First-principles data

PBEsol predicts that PbSi3C4 in P-43m, no. 215 has an a of 4.573 Å, a density ρ of 5.896 g/cm3, a nearest-neighbor distance averaged over all atoms of 1.956 Å and a mean Pb–neighbor distance (4 nearest neighbors) of 2.169 Å.
PBE+D3(BJ) gives chlorine at the sulfur position in ordered HfS0.5SeTe0.5 in P3m1, no. 156 (+1.2% biaxial strain in the (0001) plane (indexed on the ordered cell), 1 in 4) an a of 3.755 Å, a unit-cell edge length c of 12.30 Å, an average of the 3 shortest interatomic distances from the doping site of 2.698 Å and a relative change in volume per atom of 0.233 %.
PBE predicts that orthorhombic tridymite (SiO2) in C222_1, no. 20 has an a of 5.034 Å, a lattice constant b of 8.908 Å, a unit-cell edge length c of 8.410 Å, a density ρ of 2.117 g/cm3, a nearest-neighbor distance averaged over all atoms of 1.631 Å and a shortest interatomic distance d_min of 1.625 Å. Measurements on it find a = 5.034, b = 8.755, c = 8.212 Å (diffraction, on the paper's own axes) and a density of 2.26 g/cm³ (α-tridymite).
r2SCAN gives ordered HgS0.5Se0.5 in P3m1, no. 156 an a of 4.279 Å and a unit-cell edge length c of 14.01 Å.
PBEsol gives zirconium at the titanium position in Ba2TiRuO6 in Fm-3m, no. 225 (1-in-4 replacement) an a of 7.991 Å, an average of the 6 shortest interatomic distances from the doping site of 2.051 Å and a relative change in volume per atom of 2.067 %.
r2SCAN+D3(BJ) gives yttrium at the hafnium position in beta-HfNI (1-in-8 replacement) an a of 3.683 Å, a unit-cell edge length c of 32.08 Å, an average of the 4 shortest interatomic distances from the doping site of 2.322 Å and a relative change in volume per atom of 2.088 %.
PBEsol gives bcc Fe in Im-3m, no. 229 an a of 2.791 Å, a density ρ of 8.531 g/cm3, a nearest-neighbor distance averaged over all atoms of 2.417 Å and a shortest interatomic distance d_min of 2.417 Å. In the lab, Fe (Im-3m) shows a = 2.866 Å (bcc, powder XRD) and a density of 7.86 g/cm³ (α (bcc)).
PBEsol predicts that Cu substituting for Mg in MgCdSnSiO6 in R3 (1 in 4) has an a of 5.129 Å, a unit-cell edge length c of 14.03 Å, an average of the 6 shortest interatomic distances from the doping site of 2.161 Å and a relative change in volume per atom of 0.229 %.
PBE+D3(BJ) predicts that Fe2SeTe in P4/nmm has an a of 3.559 Å, a unit-cell edge length c of 11.93 Å, a density ρ of 6.991 g/cm3, a nearest-neighbor distance averaged over all atoms of 2.435 Å and an avg. interlayer spacing of 5.967 Å.
PBEsol predicts that ordered Mg1.5Cd0.5NI in Cmm2, no. 35 has an a of 7.445 Å, a lattice constant b of 7.616 Å, a unit-cell edge length c of 6.216 Å, a density ρ of 4.402 g/cm3, a nearest-neighbor distance averaged over all atoms of 2.266 Å and a mean Mg–neighbor distance (2 nearest neighbors) of 2.048 Å.
LDA gives BaGaO2F in P4/mmm an a of 3.882 Å, a unit-cell edge length c of 4.098 Å, a density ρ of 6.938 g/cm3, a nearest-neighbor distance averaged over all atoms of 2.123 Å and a mean Ga–neighbor distance (6 nearest neighbors) of 1.977 Å.
PBE gives carbon at the nitrogen position in Hf2N2S in P-3m1, no. 164 (with 8.33% carbon) an a of 3.597 Å, a unit-cell edge length c of 6.434 Å, an average of the 4 shortest interatomic distances from the doping site of 2.165 Å and a relative change in volume per atom of 0.616 %.
PBEsol predicts that diamond-cubic Ge has an a of 5.688 Å. In experiments on it, a = 5.658 Å (diamond cubic, high purity).
PBEsol gives germanium at the arsenic position in zinc-blende GaAs in F-43m, no. 216 (1-in-16 replacement) an a of 5.691 Å, an average of the 4 shortest interatomic distances from the doping site of 2.426 Å and a relative change in volume per atom of 0.068 %.
PBEsol gives FeNiSi2 in Pmn21 an a of 2.918 Å, a lattice constant b of 5.286 Å, a unit-cell edge length c of 5.959 Å, a density ρ of 6.168 g/cm3, a nearest-neighbor distance averaged over all atoms of 2.263 Å and a shortest interatomic distance d_min of 2.250 Å.
PBEsol predicts that ZnSiO3 in R32, no. 155 has an a of 4.916 Å and a unit-cell edge length c of 12.78 Å.
PBE predicts that MnP-type CoAs has an a of 5.264 Å, a lattice constant b of 3.495 Å and a unit-cell edge length c of 5.860 Å. Experiment gives it a = 5.286, b = 3.488, c = 5.867 Å (diffraction, on the paper's own axes).
r2SCAN gives KSnAs in P6_3mc, no. 186 an a of 4.139 Å, a unit-cell edge length c of 12.81 Å, a density ρ of 4.067 g/cm3, a nearest-neighbor distance averaged over all atoms of 2.921 Å and a shortest interatomic distance d_min of 2.729 Å. When KSnAs (P63mc) is measured, a = 4.102, c = 12.816 Å (diffraction).
r2SCAN predicts that In4NAs2Sb in Pmm2, no. 25 has an a of 4.205 Å, a lattice constant b of 4.225 Å and a unit-cell edge length c of 11.76 Å.
PBE predicts that hydrogen at the nitrogen position in Hf4CN3 in Pm-3m, no. 221 (1-in-12 replacement) has an a of 4.563 Å, an average of the 6 shortest interatomic distances from the doping site of 2.302 Å and a relative change in volume per atom of 0.051 %.
PBEsol gives 4H-SiC in P63mc an a of 3.078 Å and a unit-cell edge length c of 10.08 Å. Experiment gives it a = 3.081, c = 10.085 Å (4H).
PBEsol gives oxygen at the sulfur position (next to 6 W) in TiWCS in P-6m2, no. 187 (1-in-8 replacement) an a of 3.153 Å, a unit-cell edge length c of 11.23 Å, an average of the 6 shortest interatomic distances from the doping site of 2.543 Å and a relative change in volume per atom of -1.832 %.
r2SCAN gives ordered Sn0.5Ge2Si0.5N4 in Pm, no. 6 an a of 8.101 Å, a lattice constant b of 3.109 Å, a unit-cell edge length c of 8.148 Å and a ∠(a, c) of the conventional cell of 119.8 °.
r2SCAN gives ordered Ga0.5Al0.5P0.5As0.5 in Pmm2, no. 25 an a of 3.937 Å, a lattice constant b of 3.937 Å and a unit-cell edge length c of 5.562 Å.
PBE predicts that W substituting for Nb in Ta3NbC4 in Pm-3m (1 in 4) has an a of 4.469 Å, an average of the 6 shortest interatomic distances from the doping site of 2.216 Å and a relative change in volume per atom of -0.485 %.
PBEsol gives phosphorus at the boron position (site 1 of 3) in ω-WB2 (1-in-32 replacement) an a of 3.015 Å, a unit-cell edge length c of 14.03 Å, an average of the 3 shortest interatomic distances from the doping site of 1.997 Å and a relative change in volume per atom of 1.334 %.
r2SCAN gives orthorhombic PdGe an a of 5.797 Å, a lattice constant b of 3.546 Å, a unit-cell edge length c of 6.284 Å, a density ρ of 9.207 g/cm3, a nearest-neighbor distance averaged over all atoms of 2.496 Å and a shortest interatomic distance d_min of 2.496 Å. Measurements on it find a = 5.8, b = 3.5 Å (powder, X-ray diffraction, on the paper's own axes).
PBEsol gives Fe substituting for Rh in shandite Rh3Sn2S2 in R-3m (8.33% Fe) (remark: doubtful) an a of 5.600 Å, a unit-cell edge length c of 13.27 Å, an average of the 2 shortest interatomic distances from the doping site of 2.164 Å and a relative change in volume per atom of -1.128 %.
PBE+D3(BJ) gives PbHgSeTe in P6_3mc, no. 186 an a of 4.400 Å, a unit-cell edge length c of 16.81 Å, a density ρ of 7.242 g/cm3, a nearest-neighbor distance averaged over all atoms of 2.813 Å and an avg. interlayer spacing of 8.403 Å.
PBEsol gives vanadium at the titanium position (site 1 of 2) in Ti3W3C5 in Cm, no. 8 (1-in-9 replacement) an a of 5.254 Å, a lattice constant b of 9.067 Å, a unit-cell edge length c of 5.269 Å, an average of the 5 shortest interatomic distances from the doping site of 2.074 Å and a relative change in volume per atom of -0.615 %.
PBE gives aluminum at the silicon position in Ge5Si in I-4m2, no. 119 (1-in-5 replacement) an a of 4.061 Å, a unit-cell edge length c of 17.07 Å, an average of the 4 shortest interatomic distances from the doping site of 2.497 Å and a relative change in volume per atom of 0.786 %.
PBEsol gives MgCePd in P-62m, no. 189 an a of 7.487 Å and a unit-cell edge length c of 4.037 Å. Experimentally, it has a = 7.673, c = 4.104 Å (diffraction).